First-principles data

* MgAl2H8, neutral Al vacancy in a sheet, 44-atom cell: HSE06@PBE (remark: doubtful) ionization potential 6.8 eV
* ordered Sn0.5Ge0.5HfO3, point defect Zr_Hf in a sheet, on 1 of 6 sublattice sites: DFT (PBEsol) (remark: doubtful) ionization potential 5.9 eV
* ordered Al0.5Ga0.5As [Cm, #8], (010) surface, t_film = 9.9 Å: AM05 ionization potential 5.1 eV
* Sn4PbS3Te2 [R3m, #160], (11-20) surface, t_film = 8.6 Å: DFT (r2SCAN) ionization potential 4.7 eV
* ordered Ga0.25Al0.75P0.75As0.25 [R3m, #160], (11-20) surface, t_film = 3.9 Å: DFT-LDA ionization potential 6.0 eV
* GeSiO4 [I41md], (110) surface, 4.3 Å film: hybrid DFT (HSE06) ionization potential 9.9 eV
* beta-GaSe [P63/mmc], sheet, 1 layer: HSE06@PBE ionization potential 6.3 eV [expt.: GaSe (P-6m2): ionisation energy = 5.4 eV (ultraviolet photoemission in ultrahigh vacuum)]
* PbSnTe2 [R-3m, #166], (11-20) surface, t_film = 4.5 Å: DFT-LDA ionization potential 4.7 eV
* Sb2Te3 [Pnma], sheet, 1 layer: PBE+D3(BJ) ionization potential 4.8 eV
* ordered Cd0.5Zn0.5Se [P3m1, #156], (11-20) surface, t_film = 4.1 Å: DFT (PBEsol) ionization potential 6.0 eV
* β-zirconium nitride chloride, 2D slab, 1L: r2SCAN+D3(BJ) ionization potential 6.9 eV
* BiSbSTe2 [Pm, #6], (010) surface, t_film = 14.7 Å: DFT (PBEsol) ionization potential 4.9 eV